1. KNO2 in Imm2: r2SCAN meta-GGA average volume per atom 18.4 Å³ per atom; vs expt.: KNO2 (Cm): volume = 18.41 Å³/atom (diffraction)
2. 1T-NbSe2, +1.8% shear strain between [11-20] and [0001]: rVV10 density of states within about 0.2 eV of the Fermi energy 0.647 states/eV per atom, mean carrier speed at the Fermi energy 4.279 10⁵ m/s, strain-induced change in total energy 0.339 meV per atom, shear stress component 0.266 GPa
3. YVB4 in P6/mmm: PET-OMat-S (machine-learned potential) (remark: without LO-TO splitting) highest phonon wavenumber at q = 0 (without LO–TO splitting) 787 cm⁻¹
4. Li2TeIBr5 in Cm: HSE06+D3 minimum optical phonon frequency ω_min at the Γ point (imaginary modes negative) 54.03 cm⁻¹